DFT results

KBiO2 in R-3m, No. 166, at 5 gigapascals; GGA-PBEsol; V/N: 17 Å³/atom; vs measured: KBiO2 (C2/c) at ambient pressure: volume 18.92 Å³/atom (diffraction)
ordered Zr0.5Hf0.5O2 in P-4m2, No. 115, at 6 gigapascals; DFT-LDA; computed band gap E_g: 4.2 eV
Ge2BiSbTeSe4 in Cm, No. 8, -1.2% isotropic strain within the (100) plane; GGA-PBEsol (remark: doubtful); strain-induced change in total energy: 2.496 meV per atom
ordered YMg1.5Cd2.5 in Amm2, No. 38; GGA-PBEsol; enthalpy of formation: -0.1 eV/atom
BeLa2Sb2Te in P-6m2, No. 187, at 3 gigapascals; r2SCAN+SOC; conduction-band effective mass: 0.52 m_0
TiMoN2 in P3m1, No. 156, -4.5% biaxial strain in (10-10), no Poisson relaxation; GGA-PBEsol; electronic density of states near the Fermi level (within about 0.4 eV): 0.378 states/eV per atom; strain-induced change in total energy: 118.5 meV per atom; half-trace of the in-plane stress tensor (compression negative): -47.62 GPa
TeSe5 in P1, -2% uniaxial strain along [001]; GGA-PBEsol; computed minimum direct energy gap: 0.350 eV
ordered Na0.5Li0.5Ta0.5Nb0.5O3 in R3, No. 146; SevenNet-l3i5+D3(BJ) (machine-learned potential); B_0: 108 GPa
Mg14AgSb in P-6m2, No. 187, -2% [0001] uniaxial strain; r2SCAN meta-GGA; electronic density of states near the Fermi level (within about 0.4 eV): 0.358 states/eV per atom; uniaxial stress σ (positive in tension): -1.758 GPa
TiSiC2 in P63mc, +2.25% shear strain between [1-100] and [0001]; GGA-PBE; conduction-band effective mass: 0.38 m_0
BPO4 in P1, No. 1, -1% isotropic strain within the (001) plane; HSE06@PBE; computed band gap E_g: 7.7 eV
Ru4IrNi3 in Fmm2, No. 42; GGA-PBEsol; enthalpy of formation: 0.1 eV/atom